Simulation summary

alpha-stannous pyrophosphate (P21/c), -0.5% biaxial strain in the (001) plane | GGA-PBEsol | calculated minimum direct band gap: 3.227 eV
pyrite-type magnesium ditelluride, -1.5% biaxial strain in the (111) plane | HSE06@PBE | calculated minimum direct band gap: 1.664 eV
rock-salt strontium selenide | GW (G₀W₀@PBE) | calculated minimum direct band gap: 4.204 eV; vs expt.: smallest direct gap = 4.47 eV (NaCl type, single crystal, 2 K, direct gap at X point)
Cd2Zn8S8TeSe (Pm) | HSE06@PBE | calculated minimum direct band gap: 1.555 eV
MgCdSnGeO6 (R3), -2% uniaxial strain along [1-100] | HSE06@PBE | calculated minimum direct band gap: 3.264 eV
LuGaPAs (Pmm2), +1.6% biaxial strain in the (010) plane | PBE0@PBE | calculated minimum direct band gap: 2.175 eV
GeSi2N4 (Pm), +4.5% shear strain between [010] and [100] | HSE06@PBE | calculated minimum direct band gap: 5.143 eV
K2AgGaF6 (Fm-3m) | PBE+D3(BJ) | calculated minimum direct band gap: 2.131 eV
Ga2TeSe (R3m) | PBE+D3(BJ) | calculated minimum direct band gap: 0.370 eV; vs expt.: GaTe0.5Se0.5 (alloy, monoclinic, C2/m): band gap = 1.8 eV (nanostructure, photoluminescence)
orthorhombic thallium iodide | HSE06@PBE | calculated minimum direct band gap: 2.530 eV; vs expt.: band gap = 2.8 eV
SrTiO3 (strontium titanate) (Amm2), on the lattice of BaTiO3 | GW (G₀W₀@PBE) | calculated minimum direct band gap: 4.997 eV; vs expt.: unstrained SrTiO3 (cubic perovskite): smallest direct gap = 3.75 eV (298 K, Gamma-Gamma)
KCO2 (Pbam) | HSE06 hybrid DFT | calculated minimum direct band gap: 4.469 eV